Calculated properties

crystal & space group & case & theory & remark & result & experiment \\
\hline
Co3NiSi8 & Cmmm & neutral Ni-on-Si antisite (next to 2 Co and 2 Ni), 24-atom cell, from the pure elements & DFT (PBEsol) & - & formation enthalpy 1.3 eV & - \\
TaS$_2$ & R$\bar{3}$m, No. 166 & freestanding sheet, 5 layers & DFT (PBE) & - & work function 5.2 eV & TaS2 (P63/mmc): work function = 5.6 eV \\
BeGeAsP & Pm & neutral Ge interstitial, 32-atom cell, from the pure elements & DFT (PBEsol) & doubtful: it includes the strain energy of another functional's geometry & formation enthalpy 2.4 eV & - \\
WPtPd & Imm2 & - & DFT (PBEsol) & - & cell volume per atom 15 A^3/atom & - \\
BVS$_4$(100) slab & I$\bar{4}$, No. 82 & 12.6 Å film & DFT (PBE) & doubtful: it includes the strain energy of another functional's geometry & surface formation energy 0.2 J/m^2 & - \\
Ga$_2$AlIn$_3$S$_3$Se$_3$ & - & freestanding sheet & DFT (LDA) & doubtful & CBM depth below vacuum 3.9 eV & - \\
CoIrGeSi & P2$_1$, No. 4 & - & DFT (PBE) & - & min. internuclear distance 2.374 Å & - \\
WRe$_2$O$_9$ & P$\bar{3}$m1, No. 164 & - & DFT (r2SCAN) & - & cell volume per atom 13 A^3/atom & - \\
HgPb$_3$SeTe$_3$ & Amm2, No. 38 & - & SevenNet-0 (machine-learned potential) & - & heat of formation -0.4 eV per atom & - \\
Zn$_4$TeSe$_2$S & P$\bar{4}$2m, No. 111 & - & GLLB-SC & - & directionally averaged hole effective mass (harmonic mean) 0.273 mₑ & - \\
Fe2Co & Fmmm & (100) surface, 4.2 Å film & DFT (PBEsol) & - & mean nearest-neighbour (NN) spacing 2.363 Å; distance between the top and bottom atomic planes of the slab 2.728 Å; min. internuclear distance 2.356 Å & - \\
Be(11$\bar{2}$0) slab & P6$_3$/mmc, No. 194 & 10.2 Å film & DFT (PBEsol) & - & electronic DOS in a window of about ±0.2 eV centered on the Fermi energy 0.082 states/eV per atom & - \\
1T-SnSe$_2$ & - & - & PBE+D3(BJ) & - & directionally averaged hole effective mass (harmonic mean) 0.504 mₑ & - \\
SnCsI$_2$Cl & P4/mmm, No. 123 & - & revTPSS & doubtful: it includes the strain energy of another functional's geometry & heat of formation -1.2 eV per atom & - \\
PbF2 & - & (001) film, about 8 Å thick, with Cd for the outermost Pb & DFT (LDA) & - & E$_{vac}$ − E$_{VBM}$ 7.6 eV & - \\
CuAgMg$_2$As$_2$ & P$\bar{4}$m2, No. 115 & Pb$_{As}$, 1 in 8 & DFT (PBE) & - & lattice constant a 4.100 Å; cell parameter along the c axis 6.691 Å; average of the 9 shortest interatomic distances from the doping site 2.917 Å; relative variation of the volume per atom 2.882 % & - \\